{"formula": "ScIn2AlO6", "sg": "R3", "case": "+2% uniaxial strain along [1-100]", "xc": "SevenNet-l3i5+D3(BJ) (machine-learned potential)", "volume per atom [Å3/atom]": 11.5}
{"formula": "Co10NiCu", "sg": "P3m1, #156", "case": "+1.6% (0001) biaxial strain", "xc": "PBE", "remark": "doubtful", "mean density of states in a window of roughly ±0.4 eV centred on EF [states/eV per atom]": 0.957, "spin polarisation in the vicinity of the Fermi level [%]": -62.66, "total energy per atom referenced to zero strain [meV/atom]": 6.753}
{"formula": "H2MnO2", "case": "2D sheet", "xc": "HSE06", "net spin moment [μB per atom]": 1.00}
{"formula": "BaSr2O3", "sg": "P-3m1", "xc": "RPBE", "B0 [GPa]": 72}
{"formula": "Hf3Nb2C5", "sg": "R-3m, #166", "case": "5 GPa", "xc": "LAK", "theoretical energy band gap [eV]": 0.00}
{"formula": "Cu2InGaO4", "sg": "P-3m1, #164", "case": "+1.6% (10-10) biaxial strain", "xc": "PBE", "lowest Γ-point phonon frequency excluding acoustic modes (imaginary reported as negative) [cm^-1]": 47.79}
{"formula": "Sr2ZrRuO6", "sg": "P4/mmm, #123", "xc": "MACE-MPA-0 (machine-learned potential)", "remark": "not the ground state", "GH [GPa]": 74.10, "isotropic Young's modulus in the Voigt–Reuss–Hill (VRH) scheme [GPa]": 191.9, "νH": 0.295, "polycrystalline longitudinal sound velocity [km s⁻¹]": 6.756, "polycrystalline shear wave velocity [km s⁻¹]": 3.643, "elastic-constant Debye temperature TD [K]": 504.9}
{"formula": "Fe12Pt3Pd", "sg": "I4/mmm, #139", "case": "+1% axial strain in the [001] direction", "xc": "MACE-MPA-0 (machine-learned potential)", "total energy per atom referenced to zero strain [meV/atom]": 0.199, "uniaxial stress (+ tensile, − compressive) [GPa]": 0.527}
{"formula": "W2MoO9", "sg": "Cmmm, #65", "case": "+2% axial strain in the [010] direction", "xc": "PBEsol", "theoretical Eg (direct) [eV]": 0.956}
{"formula": "Mn4SiGe3", "sg": "R3, #146", "case": "-1.5% (11-20) biaxial strain", "xc": "PBE", "net spin moment [μB per atom]": 0.91}
{"formula": "KSF (K2SiF6)", "sg": "Fm-3m, #225", "observed": "optical gap = 9.6 eV (powder, 7.3 K, exciton peak in synchrotron VUV luminescence excitation spectrum)", "xc": "GLLB-SC", "theoretical Eg (direct) [eV]": 14.05}
{"formula": "WMoSi4", "sg": "P2, #3", "xc": "PBEsol", "E_f [eV per atom]": -0.48}
{"formula": "HgInGaSe4", "sg": "Aem2, #39", "case": "1 GPa", "xc": "PBEsol", "lattice parameter along the a axis [Å]": 8.002, "unit cell dimension b [Å]": 7.918, "c lattice constant [Å]": 11.40, "calculated density [g/cc]": 6.446, "mean nearest-neighbor separation [Å]": 2.486, "smallest first-neighbour distance of selenium [Å]": 2.396}
{"formula": "AuIn", "sg": "Cmmm, #65", "case": "1.5 GPa", "xc": "PBE", "longest Au bond length in the first coordination shell [Å]": 3.042, "volumetric strain [%]": -3.913}
{"formula": "Ga3P2As", "sg": "Imm2", "case": "on the lattice of In3P2As", "xc": "MACE-MPA-0 (machine-learned potential)", "GH [GPa]": 28.28, "isotropic Young's modulus in the Voigt–Reuss–Hill (VRH) scheme [GPa]": 55.66, "νH": -0.016, "polycrystalline longitudinal sound velocity [km s⁻¹]": 4.004, "polycrystalline shear wave velocity [km s⁻¹]": 2.853, "elastic-constant Debye temperature TD [K]": 304.5}
{"formula": "hcp palladium", "sg": "P63/mmc, #194", "case": "-2% (10-10) biaxial strain", "xc": "r2SCAN", "remark": "without LO-TO splitting", "highest-frequency Γ mode without LO–TO splitting [cm^-1]": 224}